First-principles data

| formula | symmetry | functional | remark | result | experiment |
|---|---|---|---|---|---|
| cubic caesium silver bismuth bromide | No. 225 | BLYP | - | ΔE$_{f}$ -1.18 eV/atom | - |
| hexagonal lead hexaferrite | No. 194 | revPBE+D3 | D3 may have made this false | spin moment of iron 3.58 Bohr magnetons; spin moment of oxygen 0.40 Bohr magnetons | - |
| tetragonal iron monoselenide | - | r2SCANh | - | spin moment of iron 3.28 Bohr magnetons | - |
| sellaite (magnesium difluoride) | - | revPBE | - | unit-cell parameter a 4.763 Å; lattice parameter c 3.126 Å | a = 4.623, c = 3.052 Å (tetragonal, 298 K) |
| D03-ordered triiron aluminide | - | rVV10 | - | G$_{iso}$ 75.9 GPa; Young's modulus of a randomly oriented polycrystal 199 GPa; aggregate Poisson's ratio 0.313; elastic stiffness c11 215 GPa; elastic stiffness c12 159 GPa; elastic stiffness c13 159 GPa | Young's modulus 141 GPa (D03, 298 K), C11 179 GPa (sound velocities), C12 131 GPa (298 K) |
| rock-salt silver monobromide | - | optB86b-vdW | - | ω$_{TO}$(Γ) 87.0 cm^-1 | zone-centre TO phonon 79.6 cm⁻¹ (rock-salt) |
| filled skutterudite PrFe$_{4}$P$_{12}$ | - | B3LYP | - | elastic stiffness c33 300 GPa; elastic stiffness c44 116 GPa; elastic stiffness c66 116 GPa | - |
| rhombohedral arsenous iodide | No. 148 | OFR2 | it relaxed far from the starting structure | unit-cell parameter a 7.097 Å; lattice parameter c 20.306 Å | a = 7.187 Å (BiI3 type) |
| V4O7 | P-1 | PBE | - | unit-cell parameter a 5.549 Å; b 6.811 Å; lattice parameter c 7.053 Å; angle between the b and c axes 64.28 °; lattice angle β 70.50 °; interaxial angle gamma 75.04 ° | a = 5.504 Å (four-circle X-ray diffraction, on the paper's own axes) |
| magnesium aluminium oxide spinel | No. 227 | HSE06 | - | atomic volume 9.4 Å^3/atom | volume 9.42 Å³/atom (diffraction) |
| monoclinic Hg$_{3}$Se$_{2}$Br$_{2}$ | No. 12 | HSE06, corrected for spin-orbit coupling | - | ΔE$_{f}$ -0.48 eV/atom | - |
| orthorhombic iron(II) metasilicate | No. 61 | PBE+U | - | unit-cell parameter a 5.367 Å; b 18.657 Å; lattice parameter c 9.287 Å | a = 5.236 Å (293 K, powder X-ray diffraction, on the paper's own axes) |